{"formula": "Fe4TiSi3", "sg": "P4/mmm", "case": "-1% biaxial strain in the (001) plane", "xc": "HSE06", "calculated minimum direct band gap [eV]": 1.138}
{"formula": "GaSF", "sg": "P3m1, trigonal", "case": "external pressure of 0.5 GPa", "xc": "GW (G0W0@r²SCAN)", "calculated minimum direct band gap [eV]": 5.448}
{"formula": "C8H6IN", "sg": "P-1, triclinic", "xc": "HSE06+D3", "calculated minimum direct band gap [eV]": 4.204, "reciprocal of the direction-averaged inverse hole effective mass [m0]": 1.806}
{"formula": "beta-tridymite silicon dioxide", "case": "applied [1-100]–[0001] shear of +3.6%", "experimental value": "unstrained SiO2 (P42/mnm): optical gap 8.75 eV (single crystal, 290 K, optical absorption threshold)", "xc": "r²SCAN", "calculated minimum direct band gap [eV]": 6.033}
{"formula": "La2CoPtO6", "sg": "P21/c", "case": "spins alternating (001) planes", "experimental value": "La2CoPtO6 (monoclinic double perovskite, P21/c): ordered moment 2.8 μB (for Co, 12 K, neutron powder diffraction)", "xc": "HSE06", "calculated minimum direct band gap [eV]": 3.125, "maximum spin magnetic moment on a single atom [μ_B]": 2.653}
{"formula": "Sn3Sr4O10", "sg": "I4/mmm, tetragonal", "case": "+1.6% equibiaxial strain in (100)", "xc": "r²SCAN", "calculated minimum direct band gap [eV]": 2.816}
{"formula": "GaAl4P3As2", "sg": "Cm, monoclinic", "xc": "GW (G0W0@r²SCAN)", "calculated minimum direct band gap [eV]": 1.969}
{"formula": "AgC4N3", "sg": "Ima2", "case": "at 2 GPa", "xc": "HSE06+D3(BJ)", "calculated minimum direct band gap [eV]": 4.657}